Calculated properties

MgFeCrO4 in P4122 / r2SCAN+U / average volume per atom 10 Å³/atom
GeO5Sn3 in #4 / HSEsol / average volume per atom 16 Å³/atom
Ca23Hf4MgO32 in #65 / r2SCAN0 / average volume per atom 14 Å³/atom
Si4V3Zr2 in #62, no spin / r2SCAN / average volume per atom 15 Å³/atom
NW16 in #123, no spin / r2SCAN / average volume per atom 15 Å³/atom
CuFeO3 in #148 / r2SCAN+U / average volume per atom 10 Å³/atom
C2Sb2Ti3V in #156 / r2SCAN / average volume per atom 15 Å³/atom
Lu2O2S (lutetium oxysulfide) in #164 / r2SCAN+rVV10 / average volume per atom 15 Å³/atom
B4BaPt6 in #164 / r2SCAN / average volume per atom 16 Å³/atom
Bi2In4Te9 in #11 / HSE06+D3 / average volume per atom 32 Å³/atom
rutile manganese(II) fluoride in #136 / r2SCAN / average volume per atom 13 Å³/atom [measured: volume 13.10 Å³/atom (diffraction)]
LuZnFeO4 in R3m / HSE06 / average volume per atom 12 Å³/atom
La2N in #166 / optB86b-vdW / average volume per atom 26 Å³/atom
CuGeLa3S7 in #173 / HSE06 / average volume per atom 23 Å³/atom [measured: volume 22.41 Å³/atom (296 K, diffraction)]
Al4Fe3Mn in #229 / PBEsol / average volume per atom 12 Å³/atom
Ba3Ca2N6Si2 in #15 / HSE06 / average volume per atom 17 Å³/atom